Simulation summary

ordered Sn0.5Ge0.25Si0.25, (010)-oriented film, film thickness ~8 Å, plane indexed on the ordered lattice, C replacing the outermost Ge atoms by LDA => work function Φ 4.40 eV
TiCrSb2 (P-3m1) by GGA-PBEsol => average volume per atom 20.2 A^3/atom
NaCl, (110) surface plane, 16.1-Å-thick slab by PBE+D3(BJ) => E_vac − E_VBM 6.28 eV; vs experimental value: NaCl (Fm-3m): ionisation energy = 8.54 eV (photoelectric threshold)
Ti2CrN3 (P-3m1), (10-10) surface plane, 10.3-Å-thick slab by GGA-PBEsol => near-Fermi-level density of states (DOS, window half-width ≈ 0.2 eV) 0.430 states/eV per atom, spin polarization ratio near the Fermi energy 12.98 %
CoPdNi (P3m1), (11-20) surface plane, 3.9-Å-thick slab by GGA-PBEsol => specific surface energy 2.25 J m⁻²
Nb3S4 (P63/m) by GGA-PBEsol => formation energy per atom -1.26 eV per atom
diamond-cubic Ge (Fd-3m) by MACE-MPA-0 (machine-learned potential) => average volume per atom 23.4 A^3/atom; vs experimental value: volume = 22.64 Å³/atom (298 K, diffraction)
ordered Al0.75In0.25N (Cm), (010) surface plane, 8.0-Å-thick slab by r²SCAN => mean NN distance 1.874 Å, film thickness t from the outermost nuclear positions 6.769 Å, smallest interatomic separation 1.789 Å
ZnSnO3 (C2/m), (100) surface plane, 12.6-Å-thick slab by optB86b-vdW+U => E_vac − E_VBM 6.41 eV
GeSi3O8 (C2/m), Ag substituting for Si (site 2 of 2), 1 in 9 by GGA-PBEsol => total magnetization of the cell 1 μB, maximum site-projected spin moment 0.357 μB
Ba3In2O6 (I4/mmm) by GGA-PBEsol => unit-cell edge length a 4.183 Å, cell parameter along the c axis 21.52 Å, volumetric mass density 6.505 g/cm3, mean NN distance 2.243 Å, smallest interatomic separation 2.073 Å; vs experimental value: a = 4.192, c = 21.689 Å (diffraction)
CaYAsS (P4/mmm), (110) surface plane, 8.5-Å-thick slab by revPBE (remark: doubtful: it includes the strain energy of another functional's geometry) => specific surface energy 0.48 J m⁻²
NbC (I4/mmm), substitutional B on the C site (B_C), +1.6% (001) epitaxial strain, dopant fraction 1/16 by BLYP => near-Fermi-level density of states (DOS, window half-width ≈ 0.4 eV) 0.395 states/eV per atom
Cu2Sb-type MnAlGe (P4/nmm), (100) surface plane, 9.7-Å-thick slab by rev-vdW-DF2 => net magnetization 0.77 Bohr magnetons per atom
Co3NiCu2 (C2/m), (100) surface plane, 4.1-Å-thick slab by GGA-PBE => near-Fermi-level density of states (DOS, window half-width ≈ 0.2 eV) 1.312 states/eV per atom, spin polarization ratio near the Fermi energy -77.89 %, maximum site-projected spin moment 1.876 μB
LuNi2B2C (I4/mmm) by r2SCAN+rVV10 (remark: doubtful) => near-Fermi-level density of states (DOS, window half-width ≈ 0.4 eV) 0.391 states/eV per atom